Computed values

* Sr₂CuO₃ in Immm: PBEsol lattice parameter along the a axis 3.484 Å, length of lattice vector b 3.913 Å, c-axis length 12.49 Å, density ρ 5.592 g/cm3, average nearest-neighbor distance 2.119 Å, shortest interatomic distance 1.933 Å [lab value: a = 12.72, b = 3.904, c = 3.496 Å (orthorhombic chain cuprate, powder X-ray diffraction, on the paper's own axes)]
* SnPt₃S₂Se₆ in P3m1, selenium-site phosphorus (site 6 of 6), site fraction 1/24: r2SCAN+D3(BJ) lattice parameter along the a axis 3.707 Å, c-axis length 21.55 Å, average distance from the dopant site to its 3 nearest neighbors 2.386 Å, volume change per atom -1.111 %
* Pb4S2SeTe in P-1: PBEsol lattice parameter along the a axis 4.297 Å, length of lattice vector b 7.432 Å, c-axis length 7.441 Å
* W3S4Se2 in Cm, Cl substituting for S (site 1 of 4), 12.5% Cl: PBE+D3(BJ) lattice parameter along the a axis 12.59 Å, length of lattice vector b 3.184 Å, c-axis length 9.631 Å, average distance from the dopant site to its 3 nearest neighbors 2.496 Å, volume change per atom 0.190 %
* willemite-II Si3N4 in I-43d, C substituting for N, 1 in 16: PBE lattice parameter along the a axis 6.534 Å, average distance from the dopant site to its 3 nearest neighbors 1.834 Å, volume change per atom 1.195 %
* Sn in Cmce: PBE lattice parameter along the a axis 10.41 Å, length of lattice vector b 6.646 Å, c-axis length 6.472 Å
* Pr in P6₃/mmc: PBEsol lattice parameter along the a axis 3.106 Å, c-axis length 5.475 Å, density ρ 10.23 g/cm3, average nearest-neighbor distance 3.106 Å, shortest interatomic distance 3.106 Å [lab value: Pr (α, dhcp (La-type), P63/mmc): density = 6.769 g/cm³ (x-ray)]
* TaNbCr₄ in F4̄3m: PBEsol lattice parameter along the a axis 6.861 Å
* Sc₂YInAl₂N₆ in P1, nitrogen-site carbon (site 2 of 6), C doping level: 8.33%: PBE lattice parameter along the a axis 5.150 Å, length of lattice vector b 6.071 Å, c-axis length 6.124 Å, average distance from the dopant site to its 4 nearest neighbors 2.162 Å, volume change per atom 0.761 %
* TiMo3Al3 in R3, V substituting for Ti, 1 in 5: LDA lattice parameter along the a axis 11.62 Å, c-axis length 2.675 Å, average distance from the dopant site to its 11 nearest neighbors 2.693 Å, volume change per atom -0.555 %
* Li₂PbGeS₄ in I4̄2m: r²SCAN lattice parameter along the a axis 6.516 Å, c-axis length 7.874 Å [lab value: a = 6.522, c = 7.76 Å (tetragonal, 173 K)]
* In3GaN4 in Pm, Al substituting for Ga, 1 in 4: LDA lattice parameter along the a axis 5.535 Å, length of lattice vector b 3.403 Å, c-axis length 5.932 Å, average distance from the dopant site to its 4 nearest neighbors 1.926 Å, volume change per atom -0.416 %
* Zn₄SeS₃ in P4̄3m: PBEsol lattice parameter along the a axis 5.428 Å
* Ta₂NiS₅ in Cmcm: PBE+D3(BJ) lattice parameter along the a axis 3.365 Å, length of lattice vector b 11.98 Å, c-axis length 15.02 Å, density ρ 6.375 g/cm3, average nearest-neighbor distance 2.340 Å, average interlayer distance d 5.989 Å [lab value: a = 3.415, b = 12.146, c = 15.097 Å (orthorhombic, earlier experimental structure determination, on the paper's own axes)]
* NbWAl₆ in Cmmm: PBEsol lattice parameter along the a axis 5.382 Å, length of lattice vector b 8.425 Å, c-axis length 5.386 Å
* NbVO₅ in P1, niobium-site hafnium, site fraction 1/4: PBE lattice parameter along the a axis 3.762 Å, length of lattice vector b 3.988 Å, c-axis length 6.559 Å, average distance from the dopant site to its 4 nearest neighbors 2.022 Å, volume change per atom -0.328 %
* LiAgTa₂O₆ in R3, tantalum-site molybdenum (site 1 of 2), site fraction 1/8: PBEsol lattice parameter along the a axis 5.336 Å, c-axis length 13.83 Å, average distance from the dopant site to its 6 nearest neighbors 1.952 Å, volume change per atom -0.445 %
* HfZrTi2O8 in Cm, Pd substituting for Ti (6-fold site), 25% Pd: r²SCAN lattice parameter along the a axis 12.72 Å, length of lattice vector b 3.900 Å, c-axis length 6.769 Å, average distance from the dopant site to its 6 nearest neighbors 2.008 Å, volume change per atom 0.852 %
* FeNiTlS₂ in I4̄m2: PBEsol (remark: not the ground state) lattice parameter along the a axis 3.683 Å, c-axis length 12.76 Å, density ρ 7.351 g/cm3, average nearest-neighbor distance 2.420 Å, shortest interatomic distance 2.208 Å
* HfZr₃Ti₂N₆ in Cm: PBEsol lattice parameter along the a axis 10.39 Å, length of lattice vector b 3.144 Å, c-axis length 8.887 Å
* W₂CuAl₅ in P4/mmm: PBEsol lattice parameter along the a axis 3.754 Å, c-axis length 8.187 Å
* Mg₂Hf₃O₈ in P6₃mc, magnesium-site indium (4-fold site), site fraction 1/4: r²SCAN lattice parameter along the a axis 6.361 Å, c-axis length 9.403 Å, average distance from the dopant site to its 4 nearest neighbors 2.215 Å, volume change per atom 3.502 %
* Cs₂HfCl₆ in Fm3̄m, chlorine-site selenium, site fraction 1/24: PBE lattice parameter along the a axis 10.75 Å, mean distance between the dopant and the closest atom 2.648 Å, volume change per atom 0.836 %
* C1b MnPtSb: PBEsol lattice parameter along the a axis 6.140 Å [lab value: a = 6.201 Å (C1_b half-Heusler, 298 K)]
* Pt2Si in I4/mmm: PBEsol lattice parameter along the a axis 3.930 Å, c-axis length 5.942 Å [lab value: a = 3.933, c = 5.91 Å (tetragonal)]
* NaAlTe₂ in Amm2, tellurium-site bismuth (4-fold site), site fraction 1/18: PBE+D3(BJ) lattice parameter along the a axis 3.894 Å, length of lattice vector b 3.817 Å, c-axis length 14.94 Å, average distance from the dopant site to its 4 nearest neighbors 2.859 Å, volume change per atom 0.584 %
* GaAlP₂ in P4̄m2: LDA lattice parameter along the a axis 3.834 Å, c-axis length 10.83 Å
* Pb₂TiSnO₆ in R3m: PBE lattice parameter along the a axis 5.742 Å, c-axis length 14.20 Å, density ρ 8.316 g/cm3, average nearest-neighbor distance 2.088 Å, mean Pb–neighbor distance (3 nearest neighbors) 2.523 Å
* Pb2SeTe in P4mm: r²SCAN lattice parameter along the a axis 4.502 Å, c-axis length 6.455 Å, density ρ 7.882 g/cm3, average nearest-neighbor distance 3.030 Å, shortest interatomic distance 2.918 Å
* In2GaAlO6 in P-6m2, Cd substituting for Ga, 1 in 4: PBEsol lattice parameter along the a axis 3.326 Å, c-axis length 12.03 Å, average distance from the dopant site to its 5 nearest neighbors 2.110 Å, volume change per atom 2.434 %
* SnSi₆C₇ in R3m: PBEsol lattice parameter along the a axis 3.148 Å, c-axis length 54.31 Å
* ZrTi2N3 in I4/mmm: PBE lattice parameter along the a axis 3.111 Å, c-axis length 13.14 Å, density ρ 5.977 g/cm3, average nearest-neighbor distance 2.102 Å, shortest interatomic distance 2.053 Å